DFT results

ordered In₀.₂Al₀.₈P₀.₂Sb₀.₈ (space group R3m) was studied in MACE-MPA-0 (machine-learned potential), where its formation energy equals -0.17 eV per atom.
Within DFT-PBEsol, V₂MnAl intermetallic (space group P4₂/mmc) is found to have a formation energy of -0.22 eV per atom.
Sn₂Ge₅S₇ (space group R3̄m) was studied in DFT (LDA), where its formation energy equals -0.54 eV per atom.
Within DFT (r2SCAN), ordered InAu₂Sb₀.₅As₀.₅ (space group I4/mmm) is found to have a formation energy of -0.08 eV per atom.
Within DFT-PBEsol, NiCoPd₃Al intermetallic (space group P6̄m2) is found to have a formation energy of -0.23 eV per atom.
Cd2Sn3ZnO6 (space group P4mm) was studied in rVV10, where its formation energy equals -1.20 eV per atom.
MoW₂Se₄Te₂ (space group P3m1) was studied in DFT (LDA) (remark: doubtful: it includes the strain energy of another functional's geometry), where its formation energy equals -0.47 eV per atom.
Within vdW-DF, Ba₂Ca₂PBiS (space group I4mm) (remark: doubtful: it includes the strain energy of another functional's geometry) is found to have a formation energy of -1.47 eV per atom.
Within hybrid DFT (HSE06), Sb₃Se₃O (space group P6₃/m) (remark: doubtful: it includes the strain energy of another functional's geometry) is found to have a formation energy of -0.36 eV per atom.
Sc₂GeTe₄ (space group C2/m) was studied in MACE-MPA-0 (machine-learned potential), where its formation energy equals -0.91 eV per atom.
Within SCAN, Li₂LaRuO₆ (lithium lanthanum ruthenium oxide) (space group Fm3̄m) is found to have a formation energy of -1.69 eV per atom.
TaFe3 (space group Pm-3m) was studied in DFT-PBEsol, where its formation energy equals -0.08 eV per atom.
PdS₆Br₂ (space group P1̄) was studied in rev-vdW-DF2, where its formation energy equals -0.27 eV per atom.
Within r²SCAN+rVV10, ZnSnS3 (space group R-3) (remark: doubtful: it includes the strain energy of another functional's geometry) is found to have a formation energy of -0.66 eV per atom.
Within TPSS, HfMo₂Se₈ (hafnium molybdenum selenide) (space group P3̄m1) (remark: doubtful: it includes the strain energy of another functional's geometry) is found to have a formation energy of -0.24 eV per atom.
Within MS-PBEl, Zn₄N (zinc nitride) (space group Pm3̄m) is found to have a formation energy of 0.48 eV per atom.
ordered YP₀.₈Sb₀.₂ (space group R3̄m) was studied in PET-OMAD-S (machine-learned potential), where its formation energy equals -1.58 eV per atom.
Pt₂Ag₃ intermetallic (space group I4/mmm) was studied in OFR2, where its formation energy equals 0.00 eV per atom.
Within DFT-PBEsol, MgNiGaO₄ (magnesium nickel gallium oxide) (space group Imma) is found to have a formation energy of -1.82 eV per atom.
CsClF₆ (space group R3̄m) was studied in DFT (r2SCAN), where its formation energy equals -1.30 eV per atom.
Within DFT (LDA), Cr2O (space group Pbcn) (remark: doubtful: it includes the strain energy of another functional's geometry) is found to have a formation energy of -0.83 eV per atom.
Within WC, ScHfBi (space group P4/nmm) is found to have a formation energy of -0.44 eV per atom.
Within DFT (r2SCAN), TaRu₄Al₃ intermetallic (space group Cmmm) is found to have a formation energy of -0.79 eV per atom.
Pd2Ga (space group I4/mcm) was studied in PET-MAD-S 1.6 (machine-learned potential), where its formation energy equals -0.53 eV per atom. Measurements on Pd2Ga (Pnma) find a formation enthalpy of -193 kJ/mol (give or take 0.021, by high-temperature direct synthesis calorimetry).